Calculated properties

formula	space group	case	theory	remark	calculated band gap [eV]	lab value
AlMo	P-6m2, no. 187	-	LDA	-	0.00	-
Nb$_2$S$_5$Se$_2$TeW$_2$	Pm, no. 6	+2.25% shear, axes [010] and [100]	r²SCAN+D3(BJ)	-	0.00	-
AuCl	-	two-dimensional (2D) nanosheet, in-plane ε$_{xx}$ = ε$_{yy}$ = -0.5%	SCAN	-	2.51	-
wurtzite SZn	-	ε_[0001] = +0.75%, uniaxial	PBEsol	-	2.11	unstrained SZn (2H, P63mc): band gap = 3.91 eV (2 K, gap at Gamma)
ClH$_2$Na$_2$Sb	Pm, no. 6	external pressure of 2 GPa	HSE06@PBE	-	1.04	-
W3MoO12	P4	-3% biaxial strain in the (001) plane, other dimensions held	PBE	-	1.01	-
Au$_2$O$_3$	Fdd2, no. 43	-	AM05	-	0.73	-
ZrNb3C2N2	Pm	-	LAK	-	0.00	-
CuN$_2$NaTi	P-4m2, no. 115	-	r2SCAN	-	1.28	-
BHf	Fm-3m, no. 225	using the HfC cell parameters	PBE	-	0.00	unstrained BHf (cubic, Fm-3m): band gap = 0 eV (a metal, no gap)
MoS$_2$	-	two-dimensional (2D) nanosheet, in-plane ε$_{xx}$ = ε$_{yy}$ = -2.4%	HSE06@PBE	-	2.32	-
ordered Sn$_{0.75}$Si$_{0.25}$Se$_2$	Immm, no. 71	-	LDA	-	0.00	-
In2Ga4As5Sb	P3m1	+2% uniaxial strain along [11-20]	HSE06	doubtful: the step to a band edge, which was taken from another method's bands, may not hold here	0.00	-
NbPb$_2$Si$_2$Ti$_3$	Pmmm, no. 47	external pressure of 16 GPa	optB88-vdW	-	0.00	-
InGa2AlO6	R3	R3 order with 54% unlike pairs	PBE	-	2.65	-
BiLi$_2$NbO$_6$	R3, no. 146	ε_[0001] = +1.5%, uniaxial	GW (G0W0@PBE)	-	2.59	-
LaP$_2$Ru$_2$	I4/mmm, no. 139	-2.4% isotropic strain within the (110) plane	r2SCAN	-	0.00	unstrained LaP2Ru2 (I4/mmm): band gap = 0 eV (a metal, no gap)
AgSiF6	P-1	-	PBEsol	-	0.00	-
InS	-	two-dimensional (2D) nanosheet, in-plane uniaxial ε = +1.5%, ⊥ shortest lattice translation, other dimensions kept constant	HSE06@PBE	-	2.66	-
SeTeV	-	two-dimensional (2D) nanosheet	AM05	doubtful: the gap is so narrow that the bands may be crossed or inverted	0.10	-
Hg2AsI	R3m	-	LDA	-	0.00	-
hcp Ir	P63/mmc	at 10 GPa	LDA	-	0.00	Ir (phase not stated) at ambient pressure: band gap = 0 eV (metallic, no gap)
O$_2$Si	P6$_2$22, no. 180	-	WC	-	5.68	O2Si (phase not stated): band gap = 8.6 eV
SrPbSn2O6	I-42m	-1.5% uniaxial strain along [110]	HSE06@PBE	-	2.46	-
N$_7$Nb$_2$Ta$_2$Ti$_3$	R3m, no. 160	external pressure of 12 GPa	WC	-	0.00	-
ordered Hf$_{0.5}$Zr$_{0.5}$O$_2$	Pc, no. 7	-	HSE03	-	5.41	-
3R-MoSSe	-	+2% (0001) biaxial strain, out-of-plane dimension fixed	GLLB-SC	-	0.97	MoSSe (P3m1): optical gap = 1.78 eV (film, 1 layer, 0 K, photoluminescence of the neutral exciton)
NbO$_4$Sc	P-4m2, no. 115	-	revPBE	-	1.92	NbO4Sc (monoclinic wolframite-type, P2/c): band gap = 4.8 eV (powder, UV-vis diffuse reflectance)
La$_2$O$_{10}$ZnZr$_3$	I-4m2, no. 119	-	PBE	-	2.66	-
MoN$_2$Zr	P-6m2, no. 187	-1% isotropic strain within the (0001) plane	LDA	-	0.00	-
CaCo2O4	Pnma	-0.5% uniaxial strain along [100]	HSE06	-	3.49	-
Y2InN3	P-3m1	-	PBEsol	-	1.24	-